Calculated properties

r²SCAN+U+rVV10 gives orthorhombic BiCrO3 a cell volume per atom of 11.6 Å3/atom. In the lab, BiCrO3 (C2/c) shows a volume of 11.77 Å³/atom (80 K, diffraction). HSE06 hybrid DFT gives senarmontite (Sb2O3) a cell volume per atom of 19.0 Å3/atom. In the lab, Sb2O3 (Fd-3m) shows a volume of 17.34 Å³/atom (diffraction). r2SCAN meta-GGA predicts that tetragonal Pt32Si16F [#123] (without spin polarization) has a cell volume per atom of 15.2 Å3/atom. r2SCAN meta-GGA predicts that orthorhombic Pd4GaSi [#62] has a cell volume per atom of 14.6 Å3/atom. r2SCAN meta-GGA gives monoclinic BaGa4Se7 [#7] a cell volume per atom of 26.9 Å3/atom. In the lab, it shows a volume of 26.01 Å³/atom (93 K, diffraction). r²SCAN+rVV10 predicts that η-Ti3Zn3O has a cell volume per atom of 13.1 Å3/atom. r2SCAN meta-GGA predicts that orthorhombic Ag2ZnAl [#25] has a cell volume per atom of 16.0 Å3/atom. r²SCAN+rVV10 predicts that NaAlPo2 [Ibam] (no spin) has a cell volume per atom of 31.1 Å3/atom. r2SCAN meta-GGA gives tetragonal TaW4 [#87] a cell volume per atom of 16.2 Å3/atom. r²SCAN+rVV10 predicts that CaZnBi2 [P4/nmm] has a cell volume per atom of 27.1 Å3/atom. r²SCAN+rVV10 predicts that sulvanite-type Cu3TaSe4 has a cell volume per atom of 22.1 Å3/atom. r2SCAN meta-GGA predicts that Mn5Ge [Cmmm] has a cell volume per atom of 14.8 Å3/atom. r2SCAN meta-GGA gives orthorhombic Ca2Pt2Zn [#71] a cell volume per atom of 20.9 Å3/atom. r2SCAN meta-GGA predicts that tetragonal Dy3Fe2B2N3 [#139] (without spin polarization) has a cell volume per atom of 11.9 Å3/atom. r²SCAN0 gives tetragonal Sr4Ca11ZnO16 [#139] a cell volume per atom of 14.3 Å3/atom. r²SCAN+rVV10 gives monoclinic SbSe2 [#12] a cell volume per atom of 27.4 Å3/atom. r2SCAN meta-GGA predicts that Fe2Co5Ni5 [Pmm2] has a cell volume per atom of 10.8 Å3/atom. DFT (PBEsol) predicts that tetragonal Pt5AgSi [#123] has a cell volume per atom of 15.4 Å3/atom. r²SCAN+rVV10 gives orthorhombic CuMg2GaSe4 [#31] a cell volume per atom of 23.8 Å3/atom. r²SCAN+rVV10 predicts that rhombohedral MgSb2Te4 [#166] has a cell volume per atom of 31.2 Å3/atom. r2SCAN meta-GGA gives monoclinic MgRh2Te4 [#12] a cell volume per atom of 26.1 Å3/atom. r²SCAN+rVV10 predicts that triclinic CrSi8As7S8 [#1] has a cell volume per atom of 22.0 Å3/atom. r2SCAN meta-GGA predicts that trigonal Ca7GeRu16O48 [#157] has a cell volume per atom of 12.5 Å3/atom. r2SCAN meta-GGA predicts that Nd2Cd7 [P-3m1] has a cell volume per atom of 23.8 Å3/atom.